DFT results

[LDA] GaN [P63/mmc]: volume per atom = 15.4 Å3/atom; vs experiment: GaN (P63mc): volume 11.52 Å³/atom (diffraction)
[SevenNet-0 (machine-learned potential)] ZrSiO4 [C2221]: ΔE_f = -2.96 eV per atom; vs experiment: ZrSiO4 (phase not stated): formation enthalpy -2036 kJ/mol (298 K)
[SevenNet-0+D3(BJ) (machine-learned potential)] Ta₂O₅ [I4/mmm]: volume per atom = 19.1 Å3/atom; vs experiment: Ta2O5 (Pmmm): volume 12.73 Å³/atom (diffraction)
[PBE] AuCuSn8 [C222], -0.8% uniaxial strain along [010]: distance from Sn to its farthest first-shell neighbor = 3.124 Å, ⟨ε_⊥⟩ = 0.282 %
[rev-vdW-DF2] SnMgS₂ [P4mm] (remark: without LO-TO splitting): highest optical phonon frequency at Γ = 366 1/cm
[PBE] PbCdF₄ [P4/mmm]: Θ_D (elastic) = 219.8 K
[PET-OMAD-S (machine-learned potential)] MgBeS₄ [P2₁/c]: volume per atom = 16.0 Å3/atom
[PBE] TaNb₃P₄ [Pm]: ΔE_f = -0.40 eV per atom
[r2SCAN] TiMoTe₄ [P-6m2], applied [1-100]–[11-20] shear of +1.5%: average DOS within approximately ±0.2 eV of the Fermi level = 0.233 states/eV per atom
[LAK] rock salt ZrN [Fm-3m]: volume per atom = 12.4 Å3/atom; vs experiment: volume 11.99 Å³/atom (diffraction)
[PBEsol] HfAl₂ [Fd-3m]: volume per atom = 17.0 Å3/atom
[r2SCAN] PdH [Fm-3m], +1.6% biaxial strain in the (001) plane, other dimensions held: nearest-neighbor distance averaged over all atoms = 2.053 Å, minimum first-shell distance around Pd = 2.053 Å, distance from Pd to its farthest first-shell neighbor = 2.086 Å
[WC] Fe₂PdZn [P4/mmm] (remark: not the ground state): max. atomic spin moment m_s = 2.633 μ_B
[PBE] Ba2TiSnO6 [P4/mmm], at 12 GPa: volume per atom = 12.9 Å3/atom
[r2SCAN] WMoO₆ [P2₁/m] (remark: doubtful: it includes the strain energy of another functional's geometry): ΔE_f = -2.19 eV per atom
[PW91] RuPtNi₂Ge₄ [Pm] (remark: doubtful: it includes the strain energy of another functional's geometry): ΔE_f = -0.31 eV per atom
[PBEsol] TaNb₆N₇ [P-6m2], (0001) biaxial strain, ε = +2.4%: calculated band gap = 0.00 eV
[revPBE] CoFe₇B₄ [Cmm2] (remark: doubtful: it includes the strain energy of another functional's geometry): ΔE_f = -0.26 eV per atom
[PBE+D3(BJ)] BC₂P [P222₁], ε_[100] = -3.6%, uniaxial (remark: doubtful: it includes the strain energy of another functional's geometry): energy relative to the unstrained structure = 11.79 meV/atom
[PBE] Mn₂AlSb [P2₁], (100) biaxial strain, ε = -1.6%: lattice constant a = 5.004 Å, b = 4.912 Å, unit cell dimension c = 4.864 Å, crystallographic density D_x = 7.183 g cm⁻³, nearest-neighbor distance averaged over all atoms = 2.523 Å, minimum first-shell distance around Mn = 2.506 Å
[LDA] NbSiC₂ [P3m1]: average DOS within approximately ±0.2 eV of the Fermi level = 0.602 states/eV per atom, Fermi velocity averaged over the Fermi surface = 2.982 10⁵ m/s
[WC] PtMoS4 [P2/m], at 1 GPa: average DOS within approximately ±0.2 eV of the Fermi level = 0.562 states/eV per atom
[GFN1-xTB (tight binding)] B6N5P [Cm], +2% biaxial strain in the (010) plane (remark: doubtful): effective mass of electrons = 3.50 m_0
[SevenNet-l3i5 (machine-learned potential)] HfSn₃O₈ [C2/m], (001) biaxial strain, ε = +1.6%: energy relative to the unstrained structure = 4.869 meV/atom, avg. in-plane stress (+ = tension) = 3.842 GPa
[PBE] NiFe [Pm-3m]: net spin moment = 1.77 μB per atom; vs experiment: Fe0.5Ni0.5 (alloy, Fm-3m): saturation moment per atom 1.56 μB (single crystal, 300 K, disordered, volume magnetization)
[PBE+D3(BJ)] In₂TeSe [R3m]: compression modulus = 25 GPa
[PBE+D3(BJ)] ReSSe [P6₃mc], in the unit cell of WSSe: average DOS within approximately ±0.2 eV of the Fermi level = 0.897 states/eV per atom
[r2SCAN+D3(BJ)] Ca₃PSb [Pmm2], (010) biaxial strain, ε = -2.25%: calculated E_g (direct) = 0.562 eV
[PET-OMat-S (machine-learned potential)] MoRuCuAl₆ [I4mm]: lowest zone-center optical phonon frequency (negative if imaginary) = 76.10 1/cm
[PBEsol] ZnHgSeTe [Pmm2], (001) biaxial strain, ε = +3%: volume per atom = 28.7 Å3/atom
[MACE-MPA-0 (machine-learned potential)] MgGeNSb [P3m1]: single-crystal elastic constant C44 = 17.85 GPa, VRH Poisson's ratio = 0.287
[SCAN] Mn₂PtNi₉ [P4/mmm]: net spin moment = 1.16 μB per atom